DFT results

BaRhSi3 in Fmm2; PBEsol; DOS within ~0.4 eV of E_F: 0.413 states/eV per atom; maximum zone-centre vibrational frequency of the computational cell: 344.4 cm⁻¹
VSi2 (vanadium disilicide) in Fddd; LDA; DOS within ~0.2 eV of E_F: 0.485 states/eV per atom
Rb2ZnCl4 in I4/mmm; r2SCAN; minimum optical phonon frequency ω_min at the Γ point (imaginary modes negative): 57.63 cm⁻¹
Sc2Sb in P4/nmm; HSE06; ΔE_f: -0.91 eV per atom
TiRhAs in F-43m; r2SCAN; mean atomic volume: 16.7 Å^3/atom; vs observed: TiRhAs (Pnma): volume 14.88 Å³/atom (diffraction)
InGaAlN3 in P63mc; r2SCAN (remark: doubtful: two programs disagree under PBEsol); lattice thermal conductivity parallel to c (300 K): 44.86 W/m-K
CdHg3ZnSTe4 in Cm; MACE-MPA-0 (machine-learned potential); compression modulus: 37 GPa
Ba2LaTaO6 in C2/m, -3% (001) biaxial strain; r2SCAN; lattice parameter along the a axis: 10.22 Å; cell length b: 5.912 Å; c-axis lattice parameter: 6.228 Å; volumetric mass density: 7.298 g/cm^3; average nearest-neighbor distance ⟨d_NN⟩: 2.175 Å; shortest O nearest-neighbour distance: 1.989 Å
Ta3Al5 in Cmmm; SevenNet-0 (machine-learned potential); isotropic shear modulus μ (Hill approximation): 25.85 GPa; isotropic Young's modulus in the Voigt–Reuss–Hill (VRH) scheme: 73.26 GPa; ν (Hill average): 0.417; longitudinal sound velocity v_l (polycrystalline): 4.618 km/s; polycrystalline transverse sound velocity: 1.741 km/s; Debye temperature from elastic constants: 231.0 K
Cu2HgBrCl2I in P1, +1.6% equibiaxial strain in (001), other strain components zero; HSE06; minimum optical phonon frequency ω_min at the Γ point (imaginary modes negative): 32.18 cm⁻¹
Mn2RuC6As6 in P-31m; PBEsol (remark: without LO-TO splitting); highest phonon wavenumber at q = 0 (without LO–TO splitting): 1074 cm⁻¹
SiBiTe3 in R-3; rVV10; minimum optical phonon frequency ω_min at the Γ point (imaginary modes negative): 27.95 cm⁻¹
K2MgH3F in Immm; r²SCAN+D4; effective mass of electrons: 0.54 mₑ
Ge3Si in P-3m1; PET-OMat-S (machine-learned potential); ΔE_f: 0.02 eV per atom
SnSiO3 in R-3; r2SCAN; mean atomic volume: 14.0 Å^3/atom
W2Se3Te in P-6m2; rVV10; volumetric mass density: 8.966 g/cm^3; average nearest-neighbor distance ⟨d_NN⟩: 2.624 Å; lattice parameter along the a axis: 3.409 Å; c-axis lattice parameter: 26.94 Å; W-site bond length averaged over the 6 nearest neighbours: 2.624 Å